First-principles data

MgO₄Zn₃ (P3m1), -1% [0001] uniaxial strain | GGA-PBEsol | E_strained − E_unstrained: 0.513 meV/atom | longitudinal stress in uniaxial tension (+) or compression (−): -1.272 GPa
AsCd₂Cl (P3m1), at a pressure of 1.5 GPa | PET-OMat-S (machine-learned potential) (remark: without LO-TO splitting) | highest optical phonon frequency at Γ: 213 cm⁻¹
B2 MgSc, +1.6% [110] uniaxial strain | GGA-PBE | density of states within about 0.2 eV of the Fermi energy: 1.248 states/eV per atom | average electron speed at the Fermi level: 3.126 10⁵ m/s | E_strained − E_unstrained: 1.192 meV/atom | longitudinal stress in uniaxial tension (+) or compression (−): 1.159 GPa
B₆Ce (Pm-3m), +1% [111] uniaxial strain, lateral dimensions fixed | SevenNet-l3i5 (machine-learned potential) (remark: without LO-TO splitting) | highest optical phonon frequency at Γ: 1345 cm⁻¹ [lab value: unstrained B6Ce (Pm-3m): highest zone-centre phonon 1271 cm⁻¹ (single crystal, 300 K, Raman scattering)]
InGaSSe (P-6m2), -2% uniaxial strain along [0001] | PBE+D3(BJ) | E_strained − E_unstrained: 1.337 meV/atom | longitudinal stress in uniaxial tension (+) or compression (−): -0.805 GPa
Ta2Cu (P4/mmm) | AM05 | density of states within about 0.2 eV of the Fermi energy: 0.638 states/eV per atom | average electron speed at the Fermi level: 4.385 10⁵ m/s
ClLuO₃Ti (C2/m), -1.6% isotropic strain within the (010) plane | GGA-PBE | cell parameter a: 9.768 Å | cell parameter along the b axis: 3.883 Å | unit-cell edge length c: 9.466 Å | theoretical density: 5.892 g/cm3 | mean NN distance: 2.065 Å | shortest Lu–X distance (X in the first shell): 2.129 Å
Ga₄In₄S₃Se₅ (P3m1) | PBE+D3(BJ) | hole effective mass m_h* harmonically averaged over directions: 0.252 m_0
CdAs2 (I4122), +3% biaxial strain in the (001) plane | PW91 | E_strained − E_unstrained: 7.762 meV/atom | direction-averaged in-plane stress σ_ip (positive for tension): 1.512 GPa
cubic Li₃Sb, keeping the Li₃Bi lattice | DFT-LDA | lowest optical phonon frequency at Γ (imaginary shown as negative): 150.3 cm⁻¹
GeSe₂Sn, two-dimensional structure | r²SCAN (remark: doubtful: it relaxed to a cell whose proportions differ from the given one's by over 8%) | VBM depth below vacuum: 5.2 eV
CHf₅N₅Zr (Cm), -0.8% [001] uniaxial strain | r²SCAN | cell parameter a: 16.78 Å | cell parameter along the b axis: 3.226 Å | unit-cell edge length c: 5.540 Å | theoretical density: 12.51 g/cm3 | mean NN distance: 2.248 Å | shortest Hf–X distance (X in the first shell): 2.228 Å
Al₂Bi₃O₉Ti (P4/mmm) | DFT-LDA | volume: 11 Å³ per atom
Al₂AsP (R3m), +1.5% [11-20] uniaxial strain | GGA-PBE | theoretical bandgap: 1.3 eV
As₄Ga₃PSb₂ (R3m) | r²SCAN | density of states within about 0.2 eV of the Fermi energy: 0.209 states/eV per atom
C₂InTa (P6₃mc) | PET-OMat-S+D3(BJ) (machine-learned potential) | volume: 15 Å³ per atom